PBE+D3(BJ) gives HfSSe (space group P2/m) (-0.5% [001] uniaxial strain) a maximum first-shell bond length around sulfur of 2.544 Å and a mean ε_trans of 0.085 %.

As measured, unstrained Cs6OCl4 (R-3c) has a volume of 38.18 Å³/atom (diffraction). PET-OMAD-S (machine-learned potential) gives Cs₆OCl₄ (space group R3̄c) (-0.8% [112̄0] uniaxial strain) a cell volume per atom of 37.1 A^3/atom.

DFT (PBE) predicts that Ca2NI (space group R-3m) (remark: without LO-TO splitting) has a top zone-centre optical mode of 367 cm^-1.

DFT (PBEsol) predicts that NiCu₂Zn (space group P4/mmm) ((001) biaxial strain, ε = -1%) has a mean density of states in a window of roughly ±0.2 eV centred on EF of 0.281 states/eV per atom, an average vF of 6.199 10⁵ m/s, an energy relative to the unstrained structure of 1.662 meV atom⁻¹ and an average in-plane normal stress (+ tensile, − compressive) of -2.228 GPa.

PET-OMat-S (machine-learned potential) gives WSMoO₉ (space group P2/m) a cell volume per atom of 13.5 A^3/atom.

DFT (PBE) predicts that SnGe3O8 (space group C2/m) (+1% biaxial strain in the (001) plane, other dimensions held) has a mean nearest-neighbor separation of 1.937 Å, a minimum first-shell distance around O of 1.910 Å and a maximum first-shell bond length around oxygen of 2.093 Å.

DFT (PBEsol) gives Hf₂Ru₂AsP (space group P6̄) an E_f of -0.98 eV/atom.

PBE+D3 predicts that AlInGa2S6 (space group R3) has a harmonic mean of the directional hole effective masses of 0.651 m₀.

LDA+SOC gives Pt₃SSe₅ (space group P3m1) a mean density of states in a window of roughly ±0.2 eV centred on EF of 0.234 states/eV per atom.

SevenNet-0 (machine-learned potential) predicts that GeTiSe₄ (space group Cmmm) (remark: without LO-TO splitting) has a top zone-centre optical mode of 261 cm^-1.

DFT (PBEsol) gives TiVC₂ (space group P4/mmm) an elastic stiffness c13 of 127.4 GPa, an elastic stiffness c33 of 638.4 GPa, an elastic stiffness c44 of 193.0 GPa, a νH of 0.209, a longitudinal wave speed cL in a polycrystal of 10.28 km s⁻¹ and a speed of sound (shear waves, polycrystal) of 6.232 km s⁻¹.

PBE+U gives YFeF₆ (space group P4₂/m) an E_f of -3.51 eV/atom.

GFN1-xTB (tight binding) predicts that SiGe (space group Cm) has a bulk modulus B0 of 77 GPa.

DFT (PBE) gives Mg₃SSeTe (space group P3m1) a bulk modulus B0 of 43 GPa.

GW (G0W0@PBE) predicts that yttrium orthoaluminate (space group R3̄c) has a computed band gap of 7.16 eV.

HSE06@PBE predicts that Li₈HfO₆ (space group R3̄) (uniaxial [0001] strain of +3%, laterally clamped) has a computed lowest direct bandgap of 6.928 eV.

mBJ predicts that Pb₂ZrSnO₆ (space group P4/mmm) has a harmonic mean of the directional hole effective masses of 0.634 m₀.

DFT (PBE) gives CaTi₂Pb₂ (space group P4/nmm) (remark: doubtful: it includes the strain energy of another functional's geometry) an E_f of 0.16 eV/atom.

MACE-MPA-0 (machine-learned potential) gives Ba2YTi3O8 (space group P4/mmm) a cell volume per atom of 13.3 A^3/atom.

MACE-MPA-0 (machine-learned potential) gives NiCuAl2 (space group P4/mmm) (+2.4% biaxial strain in the (001) plane) a softest optical mode frequency at q = 0 (negative if unstable) of 132.5 cm^-1.

MS2 predicts that Cs₂AlGaS₄ (space group C2) ((001) biaxial strain, ε = -1.2%) has a cell volume per atom of 30.9 A^3/atom.

DFT-LDA predicts that MgCdTe₂ (space group P3m1) has a softest optical mode frequency at q = 0 (negative if unstable) of 26.55 cm^-1.

HSE06 hybrid DFT gives CdZnO₂ (space group P3m1) ((0001) biaxial strain, ε = +0.75%) a computed band gap of 1.47 eV.

DFT (PBE) gives Li2MnCoAs2 (space group P-4m2) (remark: doubtful) a mean density of states in a window of roughly ±0.2 eV centred on EF of 0.599 states/eV per atom, a spin polarization near the Fermi level of -10.75 % and a highest spin moment of any atom of 2.385 μB.